MnHgSe₂ (space group R3m, #160) was studied in GGA-PBE (remark: not the ground state), where its formation energy per atom equals -0.3 eV/atom. Within AM05, YTaO₄ (space group P2₁, #4) (remark: doubtful: it includes the strain energy of another functional's geometry) is found to have a formation energy per atom of -3.2 eV/atom. When YTaO4 (M' monoclinic, P2/c) is measured, the formation enthalpy is -2067 kJ/mol (powder, 298 K, oxide melt solution calorimetry with literature oxide enthalpies). ZnTe₂O₅ (space group Pbcn, #60) was studied in MACE-MPA-0 (machine-learned potential), where its formation energy per atom equals -1.3 eV/atom. Within PET-OMat-S (machine-learned potential), Ti₂MoGeSi₅ (space group Cm, #8) is found to have a formation energy per atom of -0.4 eV/atom. Within DFT-LDA, ordered ScIn₀.₅Ga₀.₅O₃ (space group R3, #146) is found to have a formation energy per atom of -2.9 eV/atom. Within GGA-PBEsol, PdNi₃ (space group R-3m, #166) is found to have a formation energy per atom of 0.1 eV/atom. Within DFT-LDA, ordered Si₀.₅Ge₀.₅ (space group I2₁2₁2₁, #24) is found to have a formation energy per atom of 0.0 eV/atom. HfWSe2Te2 (space group P3m1) was studied in vdW-DF-cx (remark: doubtful: it includes the strain energy of another functional's geometry), where its formation energy per atom equals -0.5 eV/atom. BiNbTe2 (space group P-3m1) was studied in MACE-MPA-0 (machine-learned potential), where its formation energy per atom equals -0.2 eV/atom. CdGeAs2 (space group Aem2) was studied in GGA-PBEsol, where its formation energy per atom equals 0.0 eV/atom. In experiments on CdGeAs2 (I-42d), the formation enthalpy is -64.8 kJ/mol. Within PET-MAD-S 1.6 (machine-learned potential), ordered InAlSb₀.₅As₂.₅ (space group R3m, #160) is found to have a formation energy per atom of -0.3 eV/atom. Within MACE-MPA-0 (machine-learned potential), Sn2PbSiO8 (space group I-4m2) is found to have a formation energy per atom of -1.6 eV/atom. Ni₆SiTe₂ (space group I4mm, #107) was studied in r2SCAN+rVV10 (remark: doubtful: it includes the strain energy of another functional's geometry), where its formation energy per atom equals -0.3 eV/atom. AlB₅As₆ (space group P-62m, #189) was studied in PBE+D3, where its formation energy per atom equals 0.5 eV/atom. YScAl₂N₄ (space group P2/m, #10) was studied in SevenNet-l3i5 (machine-learned potential), where its formation energy per atom equals -1.4 eV/atom. Pr₂Mn₃Ge₄ (space group P2₁/c, #14) was studied in GGA-PBE, where its formation energy per atom equals -0.3 eV/atom. ordered MgSe₀.₄Te₀.₆ (space group Cm, #8) was studied in r²SCAN, where its formation energy per atom equals -1.2 eV/atom. SrMgF4 (space group P4/mmm) was studied in GGA-PBE, where its formation energy per atom equals -3.6 eV/atom. Within DFT-LDA, In₂TeN (space group Ama2, #40) is found to have a formation energy per atom of 0.2 eV/atom. Within GGA-PBE, NiCd₄ (space group I4/mmm, #139) is found to have a formation energy per atom of 0.1 eV/atom. Pb2AlNbO6 (space group P4/mmm) was studied in GGA-PBEsol (remark: doubtful: it includes the strain energy of another functional's geometry), where its formation energy per atom equals -2.3 eV/atom. Within GGA-PBEsol, Pt₃Zn₃Sn₂ (space group Pmm2, #25) is found to have a formation energy per atom of -0.3 eV/atom. Within MACE-MPA-0+D3(BJ) (machine-learned potential), LaLuO₃ (space group P3m1, #156) is found to have a formation energy per atom of -3.7 eV/atom. ZnSiP₂ (space group P3m1, #156) was studied in GGA-PBE, where its formation energy per atom equals -0.2 eV/atom. In the lab, ZnSiP2 (I-42d) shows a formation enthalpy of -123.9 kJ/mol.